HSE06+D3(BJ) predicts that montroydite (HgO) (Pnma) (-1.6% uniaxial strain along [010]) has a computed band gap of 2.1 eV. Experiment gives unstrained HgO (Pnma) a band gap of 1.9 eV (powder).
PBEsol gives Ba$_{3}$CaS$_{4}$ (I4/mmm) a computed band gap of 2.0 eV.